Calculated properties

CHGNet 0.3.0 (machine-learned potential) gives α-LiBi (at a pressure of 1 GPa) an average volume per atom of 23.6 Å3/atom.
DFT-LDA predicts that ordered In₀.₅Ga₀.₅P₀.₅As₀.₅ [R3m] (biaxial ε∥ = +0.75%, (0001) plane) has an average volume per atom of 23.7 Å3/atom.
DFT (PBE) predicts that ScInAlN₃ [Imm2] (-1.5% axial strain in the [001] direction) has an average volume per atom of 11.0 Å3/atom.
SevenNet-0 (machine-learned potential) predicts that Ta₄NbWCN₅ [Pm] has an average volume per atom of 11.4 Å3/atom.
DFT-LDA gives 2H-tungsten diselenide [P6₃/mmc] an average volume per atom of 19.5 Å3/atom. Measurements on it find a volume of 20.15 Å³/atom (diffraction).
GFN1-xTB (tight binding) predicts that ordered In₀.₅Ga₀.₅N [P-4m2] (-1% axial strain in the [100] direction) has an average volume per atom of 14.8 Å3/atom.
DFT (PBEsol) gives Sr₂SnZrO₆ [P4/mmm] an average volume per atom of 13.8 Å3/atom.
r2SCAN meta-GGA gives Ti₃W₃Al₂C₄ [P3m1] an average volume per atom of 12.4 Å3/atom.
PBE+D3(BJ) predicts that gray As [R-3m] has an average volume per atom of 20.9 Å3/atom. Experimentally, As (R-3m) has a volume of 21.52 Å³/atom (299 K, diffraction).
DFT-LDA predicts that ZrGe₃O₈ [Cmmm] has an average volume per atom of 10.0 Å3/atom.
rVV10 gives TaPtS₂Se₂ [C2/m] an average volume per atom of 22.2 Å3/atom.
PET-OMat-S (machine-learned potential) predicts that MnFePd2 [I-4m2] (remark: not the ground state) has an average volume per atom of 14.4 Å3/atom.
DFT (PBE) gives In3Al2GaP3As3 [Cm] an average volume per atom of 25.3 Å3/atom.
DFT (PBE) predicts that HfV₃O₈ [C2/m] has an average volume per atom of 10.7 Å3/atom.
PET-MAD-S 1.6 (machine-learned potential) predicts that Cd₃In [I4/mmm] (at a pressure of 8 GPa) has an average volume per atom of 19.9 Å3/atom.
GFN1-xTB (tight binding) gives B6N5As [R32] an average volume per atom of 9.5 Å3/atom.
DFT (PBE) gives CaAl2HfO6 [R32] an average volume per atom of 10.1 Å3/atom.
MACE-MPA-0 (machine-learned potential) gives HfTa₂Nb₂N₅ [I4mm] (biaxial ε∥ = -1.6%, (001) plane) an average volume per atom of 11.0 Å3/atom.
DFT (PBEsol) gives Hf₂Ti₅IrSi₈ [Pm] (biaxial ε∥ = +1.2%, (010) plane) an average volume per atom of 15.1 Å3/atom.
r²SCAN+D3(BJ) gives WMo2ReS8 [Pmm2] an average volume per atom of 17.9 Å3/atom.
DFT (PBEsol) predicts that Y2Re4SiGeC2 [Amm2] (-2.4% biaxial strain in the (001) plane) has an average volume per atom of 15.1 Å3/atom.
PET-OMat-S (machine-learned potential) predicts that BaLa₃As₃S [P-6m2] has an average volume per atom of 35.2 Å3/atom.
DFT (PBE) predicts that bismuth monotelluride [Fm-3m] (biaxial ε∥ = +1.5%, (110) plane) has an average volume per atom of 34.7 Å3/atom. As measured, unstrained BiTe (Fm-3m) has a volume of 33.85 Å³/atom (diffraction).
MACE-MPA-0 (machine-learned potential) predicts that cubic Ba₂BiTaO₆ has an average volume per atom of 16.5 Å3/atom.